vacancy-ordered double perovskite Cs<sub>2</sub>TeCl<sub>6</sub> by DFT (LDA) => calculated band gap 2.55 eV [expt.: optical gap 2.51 eV (powder, optical absorption edge)]
CoNi<sub>2</sub>Al<sub>4</sub> (100) surface [C2/m, monoclinic], 4.4 Å thick by DFT-r2SCAN => density of states within about 0.2 eV of the Fermi level 0.416 states/eV per atom